First-principles data

PBE+U gives PbV2P4O14 (space group P-1) a volume of 13.1 Å³/atom. Measurements on it find a volume of 12.33 Å³/atom (diffraction).
vdW-DF gives GeSb2SeTe3 (space group R3m) a volume of 34.7 Å³/atom.
LDA predicts that TaMo3N4 (space group R-3m) has a volume of 10.0 Å³/atom.
PBE predicts that Hf2TiMoSi4 (space group Pm) (-2% (001) biaxial strain) has a volume of 15.6 Å³/atom.
PET-OMAD-S (machine-learned potential) predicts that CuBiTe2 (space group R-3m) (at 6 GPa) has a volume of 23.6 Å³/atom.
PBEsol predicts that Ba2SrRu3O9 (space group P4/mmm) has a volume of 12.4 Å³/atom.
PBEsol predicts that GeZrSi2O8 (space group Amm2) (1.5 GPa) has a volume of 9.8 Å³/atom.
PBE gives TaGe2 (space group P6222) (-4.5% biaxial strain in the (10-10) plane) a volume of 15.4 Å³/atom. Measurements on unstrained TaGe2 (P6222) find a volume of 15.79 Å³/atom (diffraction).
SevenNet-l3i5 (machine-learned potential) gives orthorhombic NiGe (space group Pnma) a volume of 13.6 Å³/atom. In experiments on it, the volume is 13.40 Å³/atom (diffraction).
PBEsol gives Ni4N (tetranickel nitride) (space group P-43m) a volume of 10.3 Å³/atom.
r²SCAN predicts that Cd3SnTe4 (space group P4/mmm) has a volume of 29.1 Å³/atom.
PBE predicts that MgWO4 (magnesium tungstate) (space group I41/amd) has a volume of 13.2 Å³/atom. As measured, MgWO4 (P2/c) has a volume of 11.00 Å³/atom (diffraction).
PBE+D3(BJ) predicts that Au2AgIn2 (space group P3m1) (2 GPa) has a volume of 19.7 Å³/atom.
PBEsol predicts that Cd3MnTe4 (space group Pmm2) (+3% biaxial strain in the (001) plane) has a volume of 33.4 Å³/atom.
PET-MAD-S 1.6 (machine-learned potential) predicts that MgHgF3 (space group Pm-3m) has a volume of 12.7 Å³/atom.
r²SCAN predicts that Hf3GeO8 (space group Cmmm) (3 GPa) has a volume of 10.1 Å³/atom.